Simulation summary

Within HISS, SnPb2S2I2 [C2/m] is found to have a hole conductivity effective mass (directional harmonic mean) of 0.275 m₀ and an energy relative to the composition-weighted average of Pb3S2I2 and Sn3S2I2 in their C2/m forms of 12.27 meV/atom.
trigonal MgPb3Sn2Se6 [P3m1, No. 156] was studied in PET-OMAD-S (machine-learned potential) (remark: without LO-TO splitting), where its highest Γ-point phonon frequency equals 229 1/cm.
rhombohedral CaBi2SnO6 [R3, No. 146] was studied in r2SCAN meta-GGA, where its unit-cell parameter a equals 5.890 Å, its unit-cell parameter c equals 14.80 Å, its crystal density equals 7.536 g/cm3, its average nearest-neighbor distance equals 2.141 Å, its shortest Bi nearest-neighbour distance equals 2.249 Å and its longest Bi bond length in the first coordination shell equals 2.602 Å.
trigonal SiSe2 [P-3m1, No. 164] (keeping the SiS2 lattice) was studied in optB88-vdW, where its lowest ω_opt(Γ) (< 0 if imaginary) equals 146.6 1/cm.
Within DFT (PBEsol), tetragonal PdAuIn2 [P4/mmm, No. 123] (P = 15 GPa) is found to have a DOS near EF (about ±0.2 eV) of 0.232 states/eV per atom and a mean Fermi speed of 11.69 10⁵ m/s.
Within DFT (PBEsol), monoclinic BaLaTeS [C2/m, No. 12] is found to have an atomic volume of 32 Å^3/atom.
SiGe [P63mc] was studied in r2SCAN meta-GGA, where its lowest ω_opt(Γ) (< 0 if imaginary) equals 67.36 1/cm, its isotropic average of the lattice thermal conductivity tensor at 300 K equals 103.5 W/(m K), its lattice thermal conductivity κ⊥ (normal to c) at 300 K equals 109.7 W/(m K), its lattice thermal conductivity parallel to c (300 K) equals 91.13 W/(m K) and its isotopically pure lattice thermal conductivity κ_pure at 300 K, averaged over x, y and z equals 148.1 W/(m K).
rhombohedral NiWF6 [R-3, No. 148] was studied in PBEsol+SOC, where its net magnetic moment μ equals 0.0 Bohr magnetons per atom.
rhombohedral Ba3PtAu2Sb3 [R32, No. 155] (keeping the Ba3PtAu2As3 lattice) was studied in r2SCAN meta-GGA, where its average nearest-neighbor distance equals 2.860 Å and its average nearest-neighbor distance at the 3-coordinate Sb site equals 2.578 Å.
Within r2SCAN meta-GGA, orthorhombic ordered Cd0.25Zn0.75S [Amm2, No. 38] ((001) in-plane biaxial strain of -1.6%) is found to have an atomic volume of 21 Å^3/atom.
tetragonal TiRu5Si4 [P4/mmm, No. 123] was studied in DFT (PBEsol), where its lowest ω_opt(Γ) (< 0 if imaginary) equals 63.05 1/cm.
Within TM, TiMoCu [P4/nmm] is found to have a DOS near EF (about ±0.2 eV) of 0.512 states/eV per atom.
Within DFT (PBEsol), Al3BN2P2 [P-4m2] (+2.4% biaxial strain in the (001) plane) is found to have a total energy per atom referenced to zero strain of 9.582 meV/atom and an average in-plane stress (tensile positive) of 4.858 GPa.
Within TM, trigonal TiSi2C3 [P3m1, No. 156] is found to have a calculated minimum direct energy gap of 1.238 eV.
hexagonal RbY2TlSe4 [P-6m2, No. 187] was studied in PET-OMat-S (machine-learned potential), where its formation energy per atom equals -1.6 eV/atom.
Within r2SCAN+D3(BJ), monoclinic SnSeS [P2/m, No. 10] is found to have a calculated energy band gap of 1.1 eV. Measurements on SnSeS (alloy, P-3m1) find a band gap of 1.59 eV (nanostructure, diffuse reflectance).